First-principles data

BaYb2NiO5 (space group Immm) by PBEsol (remark: doubtful: the pseudopotential, basis or grid may have caused an error) => cell volume per atom 12.7 Å^3/atom; vs expt.: volume = 13.11 Å³/atom (diffraction)
La3Zn2 (001) (space group I4/mmm), 9.5 Å thick film by HSE06 => density of states N(E) averaged over approximately E_F ± 0.2 eV 0.710 states/eV per atom
MoIr4Cu3Al4 (100) (space group C2), 4.1 Å thick film by vdW-DF3-opt1 (remark: doubtful: it includes the strain energy of another functional's geometry) => surface energy per unit area 2.46 J/m2
CaLaNiCu (010) (space group Amm2), 5.9 Å thick film by vdW-DF-cx => density of states N(E) averaged over approximately E_F ± 0.2 eV 0.870 states/eV per atom
Ca3Zn4 (space group Immm), (010) surface, 4.4 Å film by TM (remark: doubtful: it includes the strain energy of another functional's geometry) => surface energy per unit area 0.93 J/m2
WIr5Al4 (110) (space group P4/mmm), 8.2 Å thick film by r2SCAN => surface energy per unit area 2.47 J/m2
MnPdPt4 (space group C2/m) by r2SCAN (remark: not the ground state) => heat of formation -0.30 eV atom⁻¹
A15 V3Au (space group Pm-3n), Cd substituting for V, 1 in 24 by r2SCAN => cell length a 4.862 Å, mean distance between the dopant and its 14 nearest neighbours 2.879 Å, change in cell volume per atom 1.344 %
Co6SiGe2 (space group P-62m) by HSE06 => density of states N(E) averaged over approximately E_F ± 0.4 eV 0.366 states/eV per atom, spin polarization near the Fermi level -29.33 %, maximum site-projected spin moment 1.932 μB
BeP2 (001) (space group P4_12_12), 17.0 Å thick film by HSEsol => ionisation energy 5.91 eV
rock salt TiC, point defect As_{Ti}, sublattice concentration 1/16 by PET-MAD-S 1.6 (machine-learned potential) => ΔE_sub 6.40 eV
CsK2Cl3 (010) (space group Immm), 6.6 Å thick film by vdW-DF-C09 (remark: doubtful: it includes the strain energy of another functional's geometry) => surface energy per unit area 0.23 J/m2
RhCo (space group P2/m), (001) surface, 12.6 Å film by LDA (remark: doubtful: it includes the strain energy of another functional's geometry) => surface energy per unit area 2.77 J/m2
Co2Ni3Si10 (space group Immm) by PBEsol => cell volume per atom 12.7 Å^3/atom
NbTe2Se (space group Pm) by rev-vdW-DF2 (remark: doubtful: the cell and its end members may not have kept one structure) => mixing energy relative to NbTe3 and NbSe3 in the P21/m structure 19.42 meV/atom
Mg2ZnO3 (space group P4_2/mmc), point defect Hg_{Zn}, sublattice concentration 1/8 by HSE06 (remark: doubtful: it includes the strain energy of another functional's geometry) => ΔE_sub 3.01 eV
NiBi (100) (space group Cmcm), 9.2 Å thick film by HSE06 (remark: doubtful) => workfunction 4.47 eV
In5Ga3Se4S4 (space group P1), point defect Sb_{Se} (site 2 of 4), sublattice concentration 1/8 by rVV10 => cell length a 3.961 Å, b 6.859 Å, c-axis lattice parameter 16.58 Å, mean distance between the dopant and its 3 nearest neighbours 2.685 Å, change in cell volume per atom 1.262 %
Hg4Zn4SeSTe6 (space group P1) by PET-OMat-S+D3(BJ) (machine-learned potential) => heat of formation -0.26 eV atom⁻¹
HfPtAl (space group P-62m) by PBEsol+SOC => heat of formation -1.03 eV atom⁻¹
IrIn2BiO8 (space group Cmmm), (010) surface, 3.5 Å film by HSE06 (remark: not the ground state) => mean nearest-neighbor separation 1.998 Å, film thickness t from the outermost nuclear positions 2.502 Å, shortest interatomic distance 1.917 Å
Mn4AlC2As (11-20) (space group P-6m2), 5.8 Å thick film by PBEsol => density of states N(E) averaged over approximately E_F ± 0.2 eV 0.753 states/eV per atom, spin polarization near the Fermi level -33.63 %, maximum site-projected spin moment 2.029 μB
Au3TaSe4 (space group P-43m) by HSE06 => theoretical E_g 1.22 eV
H3OBr, neutral point defect V_{H} in a sheet, 35-atom supercell, referenced to the pure elements by HSE06 => E_form 2.36 eV
Y3ZrAs4 (space group Cmmm), point defect Zn_{As} (next to 4 Y and 2 Zr), sublattice concentration 1/16 by r2SCAN => ΔE_sub 3.19 eV
CaLa5S8 (space group I-4), neutral point defect Ca_{La} (site 1 of 2), cell size N_atoms = 28 by PBEsol => density of states N(E) averaged over approximately E_F ± 0.4 eV 0.463 states/eV per atom
Mg2LaAs2 (space group P-3m1), (11-20) surface, 10.9 Å film by PBEsol => surface energy per unit area 0.94 J/m2
NiCu3 (space group P4/mmm), (110) surface, 8.8 Å film by mBEEF (remark: doubtful: it includes the strain energy of another functional's geometry) => surface energy per unit area 1.68 J/m2
Zr2RuPd (space group P4/mmm) by PBEsol => heat of formation -0.61 eV atom⁻¹
LaPd4In2 (101) (space group I4/mmm), 4.4 Å thick film by r2SCAN => workfunction 4.36 eV
Ba6NO3F2 (010) (space group C2/m), 17.6 Å thick film by vdW-DF3-opt2 => theoretical E_g 0.00 eV
CaLaCuTe3 (001) (space group P2_1/m), 9.6 Å thick film by PBEsol => surface energy per unit area 0.29 J/m2